1. trigonal IrAg2CuAl4 [P3m1, trigonal]: vdW-DF-C09 mean atomic volume 15.7 A^3/atom
2. trigonal Cd3Zn3S2Te4 [P3m1, trigonal]: PET-OMAD-S (machine-learned potential) mean atomic volume 27.9 A^3/atom
3. cubic ErPtP [F-43m, cubic]: PBEsol mean atomic volume 19.9 A^3/atom
4. CdHg5S2Se4 [P1], +1% biaxial strain in the (001) plane: r2SCAN+D3(BJ) mean atomic volume 28.0 A^3/atom
5. ZrV3CN3 [Amm2]: TM mean atomic volume 9.7 A^3/atom
6. cubic MgZrRu4 [F-43m, cubic], biaxially strained by +1% in the (001) plane: OFR2 mean atomic volume 15.9 A^3/atom
7. cubic Nd3InN [Pm-3m, cubic]: LDA+U mean atomic volume 23.5 A^3/atom [measured: volume 24.70 Å³/atom (diffraction)]
8. monoclinic Rb2GeCl2Br4 [C2/m, monoclinic]: PET-MAD-S 1.6+D3(BJ) (machine-learned potential) (remark: doubtful) mean atomic volume 29.6 A^3/atom
9. HgMg3TeSe3 [Amm2]: TM mean atomic volume 28.2 A^3/atom
10. orthorhombic Al4Sb3Se [Pmm2, orthorhombic]: HSE06 mean atomic volume 22.4 A^3/atom
11. rhombohedral InRhTe2 [R-3m, rhombohedral]: PBEsol mean atomic volume 28.8 A^3/atom
12. tetragonal BaSr3S4 [P4/mmm, tetragonal], external pressure of 2 GPa: HSE06 mean atomic volume 27.9 A^3/atom
13. Ta3TiVN5 [P3m1]: PBEsol mean atomic volume 10.0 A^3/atom
14. HgZn3SeTe3 [R3m], at 3 GPa: HSE06 mean atomic volume 27.4 A^3/atom
15. tetragonal Zr8CuAgGa2 [P422, tetragonal]: PBEsol mean atomic volume 19.5 A^3/atom
16. C15b MgCu4Sn: LDA mean atomic volume 13.6 A^3/atom
17. cubic Hf3TaC [Pm-3m, cubic]: PBEsol mean atomic volume 17.7 A^3/atom
18. tetragonal HfPd2Ag [P4/mmm, tetragonal]: PBEsol mean atomic volume 16.4 A^3/atom
19. rhombohedral NaAg2InCl6 [R3, rhombohedral]: PBEsol mean atomic volume 23.7 A^3/atom
20. L12 Pd3Sn, biaxially strained by +1.2% in the (001) plane: AM05 mean atomic volume 15.7 A^3/atom [measured: unstrained Pd3Sn (Pm-3m): volume 15.71 Å³/atom (diffraction)]
21. ZrNiCuAl [P-3m1]: PBEsol mean atomic volume 14.6 A^3/atom
22. tetragonal Ta2PdSb3 [P-4m2, tetragonal]: vdW-DF2 mean atomic volume 22.7 A^3/atom
23. orthorhombic BaZrSe3 [Cmmm, orthorhombic]: HSE06 mean atomic volume 28.9 A^3/atom
24. tetragonal BaCrNiAs2 [I-4m2, tetragonal], external pressure of 12 GPa: r²SCAN mean atomic volume 18.4 A^3/atom